Simulation summary

Formula  Space group  System  Method  Remark  Result  experiment
wurtzite CdTe  P63mc  (10-10) surface, 16.2 Å film  PW91  doubtful: it includes the strain energy of another functional's geometry  γ_surf 0.19 J m⁻²  -
ordered Sn0.75Si0.25O2  #71  -  GGA-PBEsol  -  me* 0.22 m0  -
hafnium tantalum niobium carbide HfTa2Nb2C5  #8  neutral missing carbon atom (site 1 of 5), 30-atom supercell, referenced to the pure elements  r2SCAN meta-GGA  -  E_f 0.78 eV  -
PtNiCuAl3  P4mm  -  DFT-LDA  -  calculated energy band gap 0.00 eV  -
Bi2O2Se (bismuth oxyselenide)  #139  (1 0 1) facet, slab thickness = 7.4 Å  GGA-PBEsol  -  electron affinity 3.07 eV  -
(11-20)-oriented PtCoOSe surface  #160  slab thickness = 7.9 Å  GGA-PBE  -  γ_surf 0.44 J m⁻²  -
(0 1 0)-oriented CoCuGeSi surface  #31  slab thickness = 5.6 Å  SevenNet-0 (machine-learned potential)  -  γ_surf 1.24 J m⁻²  -
SnSSe  #8  -  r2SCAN+D3(BJ)  -  a-axis length 13.79 Å; lattice parameter b 3.745 Å; unit-cell edge length c 8.953 Å; volumetric mass density 5.142 g/cm3; average nearest-neighbor distance ⟨dNN⟩ 2.614 Å; lattice parameter β (conventional cell) 105.7 degrees  -
LaPtGe  I41md  (110) surface, 6.1 Å film  GGA-PBE  -  work function 3.52 eV  -
CdZn2S2Se  #8  -  GGA-PBE  -  a-axis length 15.00 Å; lattice parameter b 4.008 Å; unit-cell edge length c 9.623 Å; lattice parameter β (conventional cell) 105.9 degrees  -
HfTi2GeO8  #35  neutral missing titanium atom (site 2 of 2), 24 atoms per supercell  PBEsol+U  doubtful: the moment doesn't fit the electron count, so bands are partly filled on this k-mesh  total spin magnetic moment of the cell 3.581 μB; largest local magnetic moment (spin contribution) 0.752 μB  -
CdInAlO4  Imma  P substituting for O (next to 1 Al, 1 Cd and 2 In), 1 in 16  GGA-PBE  -  calculated largest energy gap near the Fermi level 0.327 eV; calculated energy of the lowest unoccupied state relative to the highest occupied state 0.000 eV  -
(1 0 0)-oriented Ti2CN surface  #59  slab thickness = 9.0 Å  GGA-PBEsol  -  work function 3.71 eV  -
LuInAsCl  -  neutral missing chlorine atom in a sheet, 36 atoms per supercell  WC  doubtful  electron affinity 3.27 eV  -
Bi2Te3  R-3m  sheet, 3 layers  HSE06@PBE  -  calculated energy band gap 0.72 eV  Bi2Te3 (rhombohedral tetradymite, R-3m): band gap = 0.14 eV (film, 10 layers, 300 K, ARPES)
Sb2Se2Te  #160  nanosheet, 1 monolayer  r2SCAN+D3(BJ)  -  calculated Eg^dir 1.099 eV  -
GeSb2Te4 (GST-124)  #160  nanosheet, 1 monolayer  rev-vdW-DF2  doubtful  ionization potential (IP) 4.76 eV  -
α-CdSO4  Pmn21  (100) surface, 13.0 Å film  PET-OMAD-S (machine-learned potential)  -  γ_surf 0.39 J m⁻²  -
Rb2SnBrCl5  I4mm  -  GGA-PBEsol  -  maximum zone-centre phonon frequency ω_max of the modelled cell 295.5 1/cm; mixing energy relative to Rb2SnBr6 and Rb2SnCl6 in the Fm-3m structure 2.747 meV per atom  -
Cd2SSe  R3m  (11-20) surface, 8.4 Å film  AM05  -  γ_surf 0.33 J m⁻²  -
(1 0 0)-oriented Pb3Sn2SeTe4 surface  #107  slab thickness = 8.9 Å  r2SCAN meta-GGA  -  electron affinity 3.98 eV  -
intermetallic TiTaAl6  #123  neutral missing aluminum atom (next to 8 Al and 4 Ta), 32-atom supercell, referenced to the pure elements  GGA-PBEsol  -  E_f 2.38 eV  -
HgTe  F-43m  (110) surface, 6.9 Å film  GGA-PBE  -  ionization potential (IP) 4.76 eV  HgTe (F-43m): ionisation energy = 5.5 eV (photoelectric threshold)
In (indium metal)  #225  (1 1 0) facet, slab thickness = 11.8 Å  GGA-PBE  -  slab thickness d between the centres of the outermost atoms 9.831 Å  -
ordered In0.5Ga0.5S  #160  nanosheet, thickness of 2 layers  DFT-LDA  doubtful  electron affinity 5.07 eV  -
intermetallic TiMo  #65  neutral missing molybdenum atom, in the molybdenum-rich limit, using a cell of 32 atoms  DFT-LDA  -  E_f 3.00 eV  -
SnGe3Se2Te2  Pm  neutral Te-on-Se antisite (3-fold site), 32-atom cell  PBE0@PBE  -  calculated largest energy gap near the Fermi level 0.967 eV; calculated energy of the lowest unoccupied state relative to the highest occupied state 0.967 eV  -
MgTiGeO5  #38  gold substitutional on magnesium (site 2 of 2), sublattice concentration 1/6  vdW-DF-cx  -  total spin magnetic moment of the cell 1 μB; largest local magnetic moment (spin contribution) 0.423 μB  -
BiSb3Se2Te4  -  neutral missing selenium atom (next to 1 Bi and 5 Sb) in a sheet, 20 atoms per supercell  LAK  -  ionization potential (IP) 4.36 eV  -
(0 1 0)-oriented PtPdSe2S2 surface  #14  slab thickness = 11.1 Å  DFT-LDA  -  average nearest-neighbor distance ⟨dNN⟩ 2.274 Å; slab thickness d between the centres of the outermost atoms 9.405 Å; smallest interatomic separation 2.134 Å  -
ordered Ba0.5Sr0.5Au5  #191  -  GGA-PBEsol  doubtful: the k-mesh, or the interpolation on it, may be too coarse  average volume per atom 21.0 Å^3/atom  -
ZrTiSe3Te  #6  nanosheet, 1 monolayer  DFT-LDA  doubtful  N(E) within ~0.2 eV of EF 0.256 states/eV per atom  -